{"formula": "wurtzite-stannite Cu₂HgSiS₄", "xc": "GGA-PBEsol", "calculated largest gap near EF [eV]": 0.520, "calculated ε(lowest unoccupied) − ε(highest occupied) [eV]": 0.520}
{"formula": "Ca3SiO4Br2", "sg": "P-1", "case": "(110) surface, 8.8 Å film", "xc": "GAM", "calculated band gap Eg [eV]": 3.4}
{"formula": "MgO2", "sg": "Pa-3", "case": "(110) surface, 3.4 Å film", "experiment": "MgO2 (Pa-3): optical gap = 4.41 eV (nanostructure, UV-Vis absorption)", "xc": "HSE", "calculated direct gap Eg,dir [eV]": 5.094}
{"formula": "NbV5W4", "sg": "P4/mmm", "xc": "MACE-MPA-0 (machine-learned potential)", "arithmetic mean of the Voigt and Reuss shear moduli [GPa]": 54.11, "VRH-averaged elastic modulus E [GPa]": 151.3, "elastic constant C11 [GPa]": 392.1, "elastic constant C12 [GPa]": 186.0, "elastic constant C13 [GPa]": 176.1, "elastic constant C33 [GPa]": 373.6}
{"formula": "Zr₃CoSi₂", "sg": "#62", "case": "(100) surface plane, 10.5 Å thick", "xc": "GAM", "remark": "doubtful: it includes the strain energy of another functional's geometry", "surface energy [J/m2]": 2.0}
{"formula": "Ti₂RhSi₂", "sg": "#127", "case": "(100) surface plane, 9.1 Å thick", "xc": "r²SCAN", "surface energy [J/m2]": 2.3}
{"formula": "Hf₃TiN", "sg": "#38", "xc": "r²SCAN+rVV10+SOC", "volume per atom [Å^3/atom]": 17}
{"formula": "La₃Pt₂NiSn₃", "sg": "#189", "case": "(101̄0) surface plane, 13.1 Å thick", "xc": "GGA-PBEsol", "surface energy [J/m2]": 1.2}
{"formula": "RbAg₃Te₂", "sg": "#12", "xc": "HSE", "calculated band gap Eg [eV]": 2.6}
{"formula": "SmB2C2", "sg": "P4/mbm", "xc": "PET-OMat-S (machine-learned potential)", "volume per atom [Å^3/atom]": 11}
{"formula": "Ti₅Sn", "case": "thin film exposing the (100) face, ≈8 Å thick, Ti → Hf substitution at the outermost Ti sites", "xc": "GGA-PBEsol", "calculated band gap Eg [eV]": 0.0}
{"formula": "NbRuPt2", "sg": "P4/mmm", "case": "neutral Nb-on-Ru antisite, 32-atom cell", "xc": "r²SCAN+SOC", "density of states N(E) averaged over approximately EF ± 0.4 eV [states/eV per atom]": 0.597}
{"formula": "GaAlSeS", "sg": "#156", "xc": "HSE06+D3", "calculated band gap Eg [eV]": 2.3}
{"formula": "NiPbF6", "sg": "R-3", "xc": "r²SCAN", "highest spin magnetic moment among all atomic sites [Bohr magnetons]": 1.745}
{"formula": "Ba2Ag", "case": "(100) film, about 12 Å thick, with Cu for the outermost Ag", "xc": "AM05", "density of states N(E) averaged over approximately EF ± 0.2 eV [states/eV per atom]": 0.915}
{"formula": "Hf₂Pt₉Zn", "sg": "#123", "case": "Au_Pt (site 2 of 4), 1 in every 18 substituted", "xc": "GGA-PBEsol", "density of states N(E) averaged over approximately EF ± 0.4 eV [states/eV per atom]": 0.428}
{"formula": "Mg₃Pd₂Ag₃", "sg": "#189", "case": "neutral Vac_Ag, calculated in a cell of 24 atoms", "xc": "HISS", "density of states N(E) averaged over approximately EF ± 0.4 eV [states/eV per atom]": 0.263}
{"formula": "InGeTe₂", "sg": "#166", "case": "(112̄0) surface plane, 4.3 Å thick", "xc": "LDA", "remark": "doubtful", "work function Φ [eV]": 4.6}
{"formula": "Ni₂GeO₄", "sg": "#227", "case": "Cr_Ge, 1 in every 4 substituted", "xc": "r²SCAN0", "calculated largest gap near EF [eV]": 3.911, "calculated ε(lowest unoccupied) − ε(highest occupied) [eV]": 3.911, "net μ_spin per cell [Bohr magnetons]": 18, "highest spin magnetic moment among all atomic sites [Bohr magnetons]": 1.845}
{"formula": "cubic Ti₂C", "case": "neutral Vac_C, calculated in a cell of 24 atoms", "xc": "r²SCAN", "average outward displacement of the defect's nearest neighbors [Å]": 0.016, "displacement d_max of the most displaced host atom [Å]": 0.049}
{"formula": "TaNb₄Mn₅", "sg": "#123", "xc": "GGA-PBEsol", "formation energy [eV per atom]": -0.2}
{"formula": "CsClF₆", "sg": "#148", "xc": "HSE", "volume per atom [Å^3/atom]": 18}
{"formula": "Pd₈AuSn₆", "sg": "#148", "xc": "PET-OMat-S (machine-learned potential)", "remark": "without LO-TO splitting", "top zone-centre optical mode [cm⁻¹]": 181}
{"formula": "InSbSe₂", "sg": "#166", "case": "Br_Se, 1 in every 14 substituted", "xc": "r²SCAN", "energy of substitution [eV]": 0.1}